Tl2Re3Se6 (C2/c): calculated and measured properties

Volume
- calculated, r2SCAN: 24.64 Å³/atom
- calculated, r2SCANh: 24.53 Å³/atom
- calculated, r2SCAN+rVV10: 23.9 Å³/atom
- lab: 23.44 Å³/atom (diffraction)